## NaThCuS3 (space group Cmcm)
SevenNet-0 (machine-learned potential) results
bulk elastic modulus: 35 GPa

## AlRu (space group R-3m)
DFT-PBE results
volume per atom: 14.3 Å3/atom
experiment: AlRu (Pm-3m): volume 13.39 Å³/atom (diffraction)

## stishovite (SiO2), +2.4% uniaxial strain along [110]
DFT-PBE results
softest optical mode frequency at q = 0 (negative if unstable): 226.1 1/cm
average high-frequency dielectric constant: 3.485
experiment: unstrained SiO2 (amorphous): electronic permittivity 2.13 (293 K, square of refractive index)

## CoMoGe2 (space group P21), +2% uniaxial strain along [010], other dimensions held
DFT-PBEsol results
N(E) within ~0.2 eV of EF: 0.880 states/eV per atom
strain energy: 4.696 meV/atom
σ (uniaxial, tension positive): 5.798 GPa

## alpha-BaSnP2O8
PBE+D3 results
electron effective mass m*: 0.69 mₑ

## Hg4S2SeTe (space group Pmmm)
DFT-PBEsol results
N(E) within ~0.2 eV of EF: 0.432 states/eV per atom

## ZrSiC2 (space group P6_3mc)
MACE-MPA-0 (machine-learned potential) results
volume per atom: 13.3 Å3/atom

## Ge, two-dimensional (2D) nanosheet
DFT-PBE results
average nearest-neighbour interatomic distance: 2.365 Å
vertical distance between the top and bottom atoms: 0.000 Å
lattice constant a: 4.097 Å
mean bond length between the Ge site and its 3 nearest neighbours: 2.365 Å

## PtS2 (space group P-3m1)
PBE+D3(BJ) results
volume per atom: 17.2 Å3/atom
experiment: volume 18.26 Å³/atom (diffraction)

## HGaO2 (space group Pnnm)
HSE06@PBE results
calculated band gap: 4.63 eV
experiment: HGaO2 (α, orthorhombic, Pnma): optical gap 5.27 eV (direct allowed, sol-gel film on quartz annealed at 300 C, UV-VIS absorption)

## rocksalt CsH
DFT (r2SCAN) results
volume per atom: 32.6 Å3/atom
experiment: volume 32.40 Å³/atom (diffraction)

## TiMoCN (space group P3m1), +1% uniaxial strain along [0001]
DFT (LDA) results
calculated band gap: 0.00 eV

## TlBiSe2 (space group R-3m), on the lattice of TlBiS2
DFT (r2SCAN) results
average nearest-neighbour interatomic distance: 2.965 Å
mean bond length between the Se site and its 6 nearest neighbours: 3.021 Å

## covellite CuS (space group P6_3/mmc), +3.6% uniaxial strain along [0001]
revPBE results
volume per atom: 18.4 Å3/atom
experiment: unstrained CuS (P63/mmc): volume 17.01 Å³/atom (diffraction)

## cubic AlP
hybrid DFT (HSE06) results
calculated smallest valence-to-conduction band gap at the same k-point: 4.022 eV
experiment: smallest direct gap 3.62 eV (zincblende, 298 K)

## NaAgS (space group Pnma), at 8 GPa
DFT-PBE results
volume per atom: 17.3 Å3/atom

## LiCoF4 (space group P2_1/c), -1% uniaxial strain along [100]
PBE0 results
remark: not the ground state
maximum atom-resolved spin moment: 3.171 μB
experiment: LiCoF4 (P21/c): ordered moment 3.62 μB (for Co, at 2 K, by neutron diffraction, on a powder)

## W2MoSi6 (space group C222), at 4 GPa
DFT (r2SCAN) results
calculated band gap: 0.00 eV

## ordered Hf0.25Zr0.75S2 (space group P1), -0.8% uniaxial strain along [100]
HSE06@PBE results
calculated band gap: 1.70 eV

## GeO2 (space group Fm-3m)
PW91 results
calculated band gap: 0.00 eV
experiment: GeO2 (amorphous): optical gap 5.63 eV

## CoPd3Ni2Si3 (space group I-4m2)
PET-OMat-S (machine-learned potential) results
volume per atom: 14.5 Å3/atom

## NiCO3 (space group R-3c), +1% biaxial strain in the (0001) plane
DFT-PBE results
volume per atom: 9.3 Å3/atom
experiment: unstrained NiCO3 (R-3c): volume 9.05 Å³/atom (diffraction)

## HfFe6Ge6 (space group P6/mmm), spins ferromagnetic
r2SCAN+rVV10 results
net magnetization: 1.05 μB per atom

## ordered Ge0.5Sn2.5N4 (space group Pm)
DFT-PBE results
min. Ge–1NN distance: 1.853 Å
maximum first-shell bond length around germanium: 1.968 Å

## ferroelectric LiTaO3 (space group R3c)
DFT-PBEsol results
calculated smallest valence-to-conduction band gap at the same k-point: 3.874 eV
experiment: smallest direct gap 4.9 eV (298 K)

## Ga5P2As2Sb (space group R3m)
MACE-MPA-0+D3(BJ) (machine-learned potential) results
remark: without LO-TO splitting
highest optical phonon frequency at Γ: 368 1/cm

## CsCl-type MgAg
DFT (LDA) results
N(E) within ~0.4 eV of EF: 0.275 states/eV per atom

## TiSSe, sheet
DFT-PBEsol results
average nearest-neighbour interatomic distance: 2.461 Å
vertical distance between the top and bottom atoms: 3.113 Å
lattice constant a: 3.360 Å
mean bond length between the Ti site and its 6 nearest neighbours: 2.490 Å

## Al5P4As (space group Imm2)
GFN1-xTB (tight binding) results
ΘD (elastic): 448.5 K

## WRu3 (space group R-3m)
PET-OMAD-S (machine-learned potential) results
remark: without LO-TO splitting
highest optical phonon frequency at Γ: 230 1/cm

## ScCo6Ge6 (space group P6/mmm)
DFT-PBEsol results
N(E) within ~0.4 eV of EF: 0.713 states/eV per atom

## AlIn3As4 (space group P-43m), +4.5% shear strain between [110] and [001]
hybrid DFT (HSE06) results
remark: doubtful: the step to a band edge, which was taken from another method's bands, may not hold here
calculated band gap: 0.57 eV